Within DFT (r2SCAN), α-ditantalum carbide [P-3m1] ((10-10) in-plane biaxial strain of -4.5%) is found to have a lattice constant c of 4.723 Å, a ρ$_{calc}$ of 15.85 g/cc, a mean NN distance of 2.135 Å, a shortest center-to-vertex distance in the C coordination polyhedron of 2.135 Å, a longest center-to-vertex distance in the C coordination polyhedron of 2.215 Å and an out-of-plane strain normal to (10-10) of 3.459 %. Experiment gives unstrained Ta2C (P-3m1) a density of 15.1 g/cm³ (298 K). Experiment gives unstrained Ta2C (hexagonal, P-3m1) a = 3.1, c = 4.93 Å.

Within hybrid DFT (HSE06), MnNiSe$_{2}$O$_{8}$ [P-3m1] (remark: not the ground state; doubtful: two programs disagree under PBEsol) is found to have a lattice constant c of 6.247 Å.

Within hybrid DFT (HSE06), 3R-LaCuO$_{2}$ ((11-20) in-plane biaxial strain of -3%) is found to have a lattice constant c of 16.52 Å, a ρ$_{calc}$ of 5.568 g/cc, a mean NN distance of 1.930 Å, a shortest center-to-vertex distance in the Cu coordination polyhedron of 1.779 Å, a longest center-to-vertex distance in the Cu coordination polyhedron of 1.779 Å and an out-of-plane strain normal to (11-20) of 2.747 %. Measurements on unstrained LaCuO2 (delafossite, R-3m) find a = 3.833, c = 17.092 Å.

Within HSE06+D3, lead(IV) fluoride [C2/c] (remark: doubtful: two programs disagree under rVV10) is found to have a lattice constant c of 7.153 Å.

Mg$_{2}$Zn$_{4}$SeTe$_{5}$ [P3m1] was studied in DFT (PBEsol) (remark: doubtful), where its lattice constant c equals 21.36 Å.

V$_{2}$Ru$_{4}$ZnSi [P4/nmm] ((100) in-plane biaxial strain of +4.5%) was studied in DFT (r2SCAN), where its lattice constant c equals 12.46 Å, its ρ$_{calc}$ equals 9.060 g/cc, its mean NN distance equals 2.498 Å, its shortest center-to-vertex distance in the Zn coordination polyhedron equals 2.598 Å, its longest center-to-vertex distance in the Zn coordination polyhedron equals 3.091 Å and its out-of-plane strain normal to (100) equals -3.650 %.

Within DFT (r2SCAN), Ti$_{2}$Sn [P6$_{3}$/mmc] ((10-10) in-plane biaxial strain of -1.2%) is found to have a lattice constant c of 5.554 Å, a ρ$_{calc}$ of 6.646 g/cc, a mean NN distance of 2.740 Å, a shortest center-to-vertex distance in the Sn coordination polyhedron of 2.721 Å, a longest center-to-vertex distance in the Sn coordination polyhedron of 3.085 Å and an out-of-plane strain normal to (10-10) of 0.817 %. In experiments on unstrained Ti2Sn (P63/mmc), a = 4.653, c = 5.7 Å (diffraction).

Within DFT (r2SCAN), Sc$_{5}$RhPd$_{4}$ [P4/mmm] ((100) in-plane biaxial strain of +2%) is found to have a lattice constant c of 16.75 Å, a ρ$_{calc}$ of 6.932 g/cc, a mean NN distance of 2.856 Å, a shortest center-to-vertex distance in the Rh coordination polyhedron of 2.823 Å, a longest center-to-vertex distance in the Rh coordination polyhedron of 2.823 Å and an out-of-plane strain normal to (100) of -1.836 %.

rubidium lead trichloride [R-3] ((11-20) in-plane biaxial strain of -0.8%) was studied in hybrid DFT (HSE06), where its lattice constant c equals 21.24 Å, its ρ$_{calc}$ equals 3.586 g/cc, its mean NN distance equals 2.925 Å, its shortest center-to-vertex distance in the Rb coordination polyhedron equals 3.249 Å, its longest center-to-vertex distance in the Rb coordination polyhedron equals 3.381 Å and its out-of-plane strain normal to (11-20) equals 0.861 %.

C$_{10}$H$_{5}$F$_{5}$Fe [P2$_{1}$/m] was studied in HSE06+D3 (remark: doubtful: two programs disagree under rVV10), where its lattice constant c equals 6.978 Å. Experimentally, it has a = 6.632, b = 10.479, c = 7.011 Å (single crystal, 100 K, single-crystal X-ray diffraction, on the paper's own axes).

Within DFT (r2SCAN), Sc$_{2}$GaAlN$_{4}$ [I-4] (ε_[110] = -3%, uniaxial) is found to have a lattice constant c of 9.348 Å, a ρ$_{calc}$ of 4.040 g/cc, a mean NN distance of 1.955 Å, a shortest center-to-vertex distance in the Ga coordination polyhedron of 1.968 Å, a longest center-to-vertex distance in the Ga coordination polyhedron of 1.973 Å and a mean transverse strain ε$_{trans}$ of 1.078 %.

Nb$_{5}$WC$_{3}$N$_{3}$ [P3m1] ((10-10) in-plane biaxial strain of -0.75%) was studied in DFT (r2SCAN), where its lattice constant c equals 17.08 Å, its ρ$_{calc}$ equals 9.212 g/cc, its mean NN distance equals 2.200 Å, its shortest center-to-vertex distance in the W coordination polyhedron equals 2.165 Å, its longest center-to-vertex distance in the W coordination polyhedron equals 2.214 Å and its out-of-plane strain normal to (10-10) equals 0.488 %.

Within DFT (r2SCAN), Mo$_{10}$B$_{4}$AsP [I422] (ε_[100] = +2%, uniaxial) is found to have a lattice constant c of 11.02 Å, a ρ$_{calc}$ of 9.079 g/cc, a mean NN distance of 2.296 Å, a shortest center-to-vertex distance in the As coordination polyhedron of 2.594 Å, a longest center-to-vertex distance in the As coordination polyhedron of 2.764 Å and a mean transverse strain ε$_{trans}$ of -0.655 %.

Within hybrid DFT (HSE06), KBa2O6Br [R-3] (remark: doubtful: two programs disagree under PBEsol) is found to have a lattice constant c of 14.45 Å.

Within DFT (PBEsol), Au$_{4}$Cu$_{3}$Zn [I4/mmm] is found to have a lattice constant c of 14.06 Å, a ρ$_{calc}$ of 14.98 g/cc and a mean NN distance of 2.675 Å.

NaCl3 [R-3m] was studied in DFT (PBEsol), where its lattice constant c equals 21.23 Å, its ρ$_{calc}$ equals 1.839 g/cc, its mean NN distance equals 2.410 Å, its shortest center-to-vertex distance in the Cl coordination polyhedron equals 2.273 Å and its longest center-to-vertex distance in the Cl coordination polyhedron equals 2.273 Å.